DFT results

Pb2TiNbO6 in P4/mmm | GGA-PBE | volume 13.1 Å³/atom
Gd₂Rh₁₂Sb₇ in P3̄ | PBE+U | volume 18.6 Å³/atom
CdSb in P4/mmm | PET-OMat-S (machine-learned potential) | volume 28.9 Å³/atom; vs experiment: CdSb (Pbca): volume 28.46 Å³/atom (diffraction)
Sr₃HfTi₂O₉ in P3̄m1, -1.5% biaxial strain parallel to (0001) | GGA-PBEsol | volume 12.2 Å³/atom
CoPtCu in P3m1, +3% biaxial strain parallel to (0001) | GGA-PBE | volume 13.7 Å³/atom
Hf₃Ta₂Se₈Te₂ in P3m1, under 1.5 GPa | PBE+D3(BJ) | volume 22.8 Å³/atom
BaSrF₂Cl₂ in Imma, ε_[010] = -1%, uniaxial | PBE+D3(BJ) | volume 21.7 Å³/atom
ordered Ge₀.₅Si₀.₅O₂ in Cmmm | GGA-PBE | volume 8.9 Å³/atom
ordered Sn₀.₇₅Si₀.₂₅ in P3m1 | GGA-PBE | volume 32.2 Å³/atom
Ba₂TiSnO₆ in Fm3̄m | GGA-PBEsol | volume 13.3 Å³/atom
Li₂BiSbO₆ in P4/m, under 12 GPa | PET-MAD-S 1.6 (machine-learned potential) | volume 11.1 Å³/atom
Zr₄GeSb₇ in Pm, -0.8% biaxial strain parallel to (001) | r²SCAN | volume 23.3 Å³/atom
MnFe₂Co in Cmmm, +1.5% biaxial strain parallel to (100) | MEAM (force field) | volume 11.8 Å³/atom
ordered GaSe₀.₇₅S₀.₂₅ in P3m1, -4.5% biaxial strain parallel to (0001) | r2SCAN+D3(BJ) | volume 22.1 Å³/atom
Ba2Si3Ge in Imm2 | PET-OMat-S (machine-learned potential) | volume 26.5 Å³/atom
HfZr₃C₃N in R3m, +1.6% biaxial strain parallel to (0001) | PET-OMAD-S (machine-learned potential) | volume 12.6 Å³/atom